Crystal & Space group & Method & Result & experiment \\
\hline
tetragonal thallium tetrafluoroaluminate & #121 & PBE & ΔH$_{f}$ -2.93 eV/atom & - \\
trigonal Ac$_{2}$MnNiO$_{6}$ & #164 & r²SCAN+U fit to orders, Monte Carlo & Curie temperature from energy mapping 225 K & - \\
cubic iron(III) vanadate & #216 & r²SCAN+U & average volume per atom 23.1 Å^3/atom & FeVO4 (Cmcm): volume = 11.86 Å³/atom (diffraction) \\
orthorhombic Ge$_{4}$Ni$_{4}$Zr$_{3}$ & #71 & r2SCAN & average volume per atom 15.0 Å^3/atom & - \\